DFT results

DFT (PBE) run on TaVO5 [Cm] finished: computed energy gap = 1.59 eV
DFT (LDA) run on AgInO2 (silver indium oxide) [Cmcm], cell parameters taken from AgFeO2 finished: computed energy gap = 0.33 eV; vs lab value: unstrained AgInO2 (α, delafossite, R-3m): band gap 1.9 eV
RPBE run on Mg8S7Se [P3m1] finished: computed energy gap = 3.16 eV
rVV10 run on MoRuSe2Te2 [P2/m] finished: computed energy gap = 0.00 eV
DFT (PBE) run on WVS3Se [P3m1] finished: computed energy gap = 0.00 eV
GW (G₀W₀@PBEsol) run on Mg2ZnO3 [P-3m1], biaxially strained by +1% in the (0001) plane finished: computed energy gap = 5.09 eV
DFT (PBE) run on Lu2Ge2O5 [P-3m1] finished: computed energy gap = 0.66 eV
GW (G₀W₀@PBE) run on wurtzite AlN [P63mc] finished: computed energy gap = 5.64 eV; vs lab value: band gap 6.2 eV (wurtzite, 298 K)
B3PW91 run on WS2 [P63/mmc], +2.4% uniaxial strain along [11-20], other dimensions held finished: computed energy gap = 1.86 eV; vs lab value: unstrained WS2 (2H, P63/mmc): band gap 1.35 eV
PBE+D3(BJ) run on Cu2GaInSe4 [I-4], biaxially strained by +2.4% in the (001) plane finished: computed energy gap = 0.00 eV
GW (G₀W₀@PBE) run on CaTiO3 [Pm-3m], on the lattice of PbTiO3 finished: computed energy gap = 3.09 eV; vs lab value: unstrained CaTiO3 (Pnma): band gap 3.5 eV (powder)
GW (G₀W₀@PBE) run on beta-zinc pyrovanadate finished: computed energy gap = 3.73 eV
DFT (PBE) run on LiAlS2 (lithium aluminum disulfide) [P3m1], biaxially strained by +1.5% in the (0001) plane finished: computed energy gap = 1.52 eV
GW (G₀W₀@PBE) run on CdZnSeTe [P3m1] finished: computed energy gap = 1.47 eV
optB88-vdW run on La2MoSbSe2 [P-4m2], on the lattice of La2MoSbTe2 finished: computed energy gap = 0.00 eV
DFT (r2SCAN) run on 2H-MoS2 [P63/mmc] finished: computed energy gap = 1.00 eV
mBJ run on Bi2Te3 [R-3m], -1% biaxial strain in the (0001) plane finished: computed energy gap = 0.59 eV; vs lab value: unstrained Bi2Te3 (R-3m): band gap 0.13 eV (298 K)
hybrid DFT (HSE06) run on Pb3ZrTi2O9 [Pmm2] finished: computed energy gap = 3.36 eV
DFT (r2SCAN) run on CrOBr (chromium oxybromide), 2D sheet, in-plane εxx = εyy = -3% finished: computed energy gap = 1.07 eV
AM05 run on LiZn [R-3m], under 1.5 GPa finished: computed energy gap = 0.00 eV
rev-vdW-DF2 run on HfZrS4 [P-1] (remark: doubtful: it relaxed to a cell whose proportions differ from the given one's by over 8%) finished: computed energy gap = 0.80 eV
r2SCAN+rVV10 run on ZrHfN2 [P-6m2] finished: computed energy gap = 0.00 eV
SCAN run on SnSi3 [Fmm2], +1% uniaxial strain along [001] finished: computed energy gap = 0.24 eV
GW (G₀W₀@PBE) run on GeSi3O8 [C2/m], (010) in-plane biaxial strain of +2.25%, no out-of-plane cell relaxation finished: computed energy gap = 5.62 eV